We ran r2SCAN on Ca4Ta2O9 in P3c1 and found that its volume is 13 Å³/atom.

When CuRuO4 in Cmmm is calculated with r2SCAN, the volume is 10 Å³/atom.

We ran r²SCAN+rVV10 on As16Ga2In12LiMgMn in #42 and found that its volume is 26 Å³/atom.

When Ni16O32Si7Sn in #215 is calculated with r²SCAN+U, the volume is 10 Å³/atom.

We ran r2SCAN on cubic NiP2 in #205 and found that its volume is 13 Å³/atom. In experiments on NiP2 (C2/c), the volume is 14.50 Å³/atom (diffraction).

We ran r²SCAN+rVV10 on T2-Al2C2Mg and found that its volume is 11 Å³/atom. In the lab, it shows a volume of 11.49 Å³/atom (298 K, diffraction).

When C12Ca3Pd2 in #191 is calculated with r2SCAN, the volume is 12 Å³/atom.

When As3Sc8Se4 in #12 is calculated with r2SCAN, the volume is 21 Å³/atom.

We ran r²SCAN+rVV10 on NaTiW5Si12N24 in Pm and found that its volume is 11 Å³/atom.

We ran r2SCAN on LiN3Nb6S6 in #162 and found that its volume is 16 Å³/atom.

We ran r²SCAN+U on Mg27Ni8O36Tc in #123 and found that its volume is 9 Å³/atom.

We ran HSE06 on Al3AsGeMgTe2 in #4 and found that its volume is 27 Å³/atom.

We ran r²SCAN+rVV10 on In2Ru3Sb5 in #139 and found that its volume is 21 Å³/atom.

When HgSe in #15 is calculated with PBEsol, the volume is 29 Å³/atom. When HgSe (F-43m) is measured, the volume is 28.15 Å³/atom (diffraction).

When Ca4Fe6Ni5 in #189 is calculated with r2SCAN, the volume is 17 Å³/atom.

When RbSc15O4 in P-6m2 is calculated with PBEsol, the volume is 19 Å³/atom.

We ran r²SCAN+U on CrHgO4 in #31 and found that its volume is 15 Å³/atom.

We ran r2SCAN on K2O11Sb4 in #51 and found that its volume is 16 Å³/atom.

We ran r2SCAN on Y8Bi7Te9 in P-4m2 and found that its volume is 30 Å³/atom.

We ran r2SCAN on Y4GeTe3 in Cmmm and found that its volume is 29 Å³/atom.

We ran r²SCAN+rVV10 on AsCs9Te3 in #10 and found that its volume is 53 Å³/atom.

We ran r2SCAN on Hf2N4Si in #227 and found that its volume is 12 Å³/atom.

We ran HSE06 on HgO4Si2 in #74 and found that its volume is 16 Å³/atom.

We ran r²SCAN+rVV10 on Ge6SiSn in #121 and found that its volume is 24 Å³/atom.

When H6N4O12 in #2 is calculated with r²SCAN+rVV10, the volume is 10 Å³/atom.

We ran r2SCAN on TbTe4Zr2 in #12 and found that its volume is 30 Å³/atom.

When Cu2GaAlTe4 in Pmn21 is calculated with r2SCAN, the volume is 27 Å³/atom.

We ran r2SCAN on NS2Ti2 in #164 and found that its volume is 15 Å³/atom.

We ran r²SCAN+rVV10 on As4C16Hf15Ti4 in #166 and found that its volume is 13 Å³/atom.

We ran r2SCAN on Rh3Si in #62 (without spin polarization) and found that its volume is 13 Å³/atom.

When AsF10N in #85 is calculated with rev-vdW-DF2, the volume is 13 Å³/atom.

We ran r2SCAN on Al2Ge2Sr in #164 and found that its volume is 23 Å³/atom.